{"compound": "livingstonite (HgSb4S8)", "method": "revPBE", "remark": "it relaxed far from the starting structure", "mean atomic volume [A^3/atom]": 37.2, "expt.": "volume 24.23 Å³/atom (diffraction)"}
{"compound": "europium iron garnet", "space_group": "Ia-3d", "method": "PBE+D3", "mean atomic volume [A^3/atom]": 12.1, "expt.": "volume 12.20 Å³/atom (diffraction)"}
{"compound": "L12 FeNi3", "method": "OFR2", "mean atomic volume [A^3/atom]": 10.7, "expt.": "volume 11.14 Å³/atom (diffraction)"}
{"compound": "Tl2TeBr6", "space_group": "P4/mnc", "method": "optB86b-vdW", "mean atomic volume [A^3/atom]": 32.7, "expt.": "volume 33.10 Å³/atom (diffraction)"}
{"compound": "spinel Er2CdS4", "method": "rVV10", "mean atomic volume [A^3/atom]": 25.4, "expt.": "volume 24.42 Å³/atom (diffraction)"}
{"compound": "zincblende boron phosphide", "system": "structure from r2SCAN relaxation", "method": "AFQMC", "remark": "in a supercell of 8 atoms, carried to the infinite crystal by the RPA", "mean atomic volume [A^3/atom]": 11.6, "expt.": "volume 11.68 Å³/atom (diffraction)"}
{"compound": "baghdadite (Ca3ZrSi2O9)", "method": "r²SCAN+D4", "mean atomic volume [A^3/atom]": 12.9, "expt.": "volume 13.05 Å³/atom (diffraction)"}
{"compound": "rocksalt rubidium fluoride", "method": "PBE", "mean atomic volume [A^3/atom]": 23.7, "expt.": "volume 22.43 Å³/atom (diffraction)"}
{"compound": "thallium bismuth telluride", "space_group": "R-3m", "method": "rev-vdW-DF2", "mean atomic volume [A^3/atom]": 35.2}
{"compound": "gold monoselenide", "space_group": "C2/m", "method": "vdW-DF-cx", "mean atomic volume [A^3/atom]": 22.2, "expt.": "volume 23.02 Å³/atom (diffraction)"}
{"compound": "ScNi2", "space_group": "Fd-3m", "method": "rVV10", "mean atomic volume [A^3/atom]": 13.9, "expt.": "volume 13.84 Å³/atom (diffraction)"}
{"compound": "hexagonal lanthanum bromide", "method": "revPBE", "mean atomic volume [A^3/atom]": 34.5, "expt.": "volume 30.98 Å³/atom (diffraction)"}
{"compound": "NaCl-type barium selenide", "method": "r²SCAN-L", "mean atomic volume [A^3/atom]": 36.3, "expt.": "volume 35.94 Å³/atom (diffraction)"}
{"compound": "monoclinic copper(II) fluoride", "method": "vdW-DF2", "mean atomic volume [A^3/atom]": 12.7, "expt.": "volume 11.57 Å³/atom (diffraction)"}
{"compound": "ZnS2", "space_group": "Pa-3", "method": "LAK", "mean atomic volume [A^3/atom]": 18.3}
{"compound": "LaCuOSe", "space_group": "P4/nmm", "method": "revPBE+D3", "mean atomic volume [A^3/atom]": 17.3, "expt.": "volume 18.19 Å³/atom (diffraction)"}
{"compound": "B2 HoRh", "method": "MACE-MPA-0 (a learned potential that was trained on PBE), at its own relaxed structure and not DFT's", "mean atomic volume [A^3/atom]": 19.8, "expt.": "volume 19.44 Å³/atom (diffraction)"}
{"compound": "GdScS3", "space_group": "Pnma", "method": "BEEF-vdW", "mean atomic volume [A^3/atom]": 22.0, "expt.": "volume 21.24 Å³/atom (diffraction)"}
{"compound": "Th3P4-type La3S4", "method": "HSE06+D3", "mean atomic volume [A^3/atom]": 22.5, "expt.": "volume 23.52 Å³/atom (diffraction)"}
{"compound": "Mn4Nb2O9", "space_group": "P-3c1", "method": "PBE", "mean atomic volume [A^3/atom]": 11.7, "expt.": "volume 10.96 Å³/atom (diffraction)"}
{"compound": "B20 PtAl", "space_group": "P2_13", "method": "r²SCAN0", "mean atomic volume [A^3/atom]": 14.3}
{"compound": "Cu3Mg(OH)6Cl2", "space_group": "P-3m1", "method": "revPBE+D3", "mean atomic volume [A^3/atom]": 10.7, "expt.": "volume 10.88 Å³/atom (293 K, diffraction)"}
{"compound": "BaCoF4", "space_group": "Cmc2_1", "method": "r2SCAN", "mean atomic volume [A^3/atom]": 14.8, "expt.": "volume 15.02 Å³/atom (diffraction)"}
{"compound": "A15 Cr3Ga", "method": "AM05", "mean atomic volume [A^3/atom]": 11.6, "expt.": "volume 12.58 Å³/atom (diffraction)"}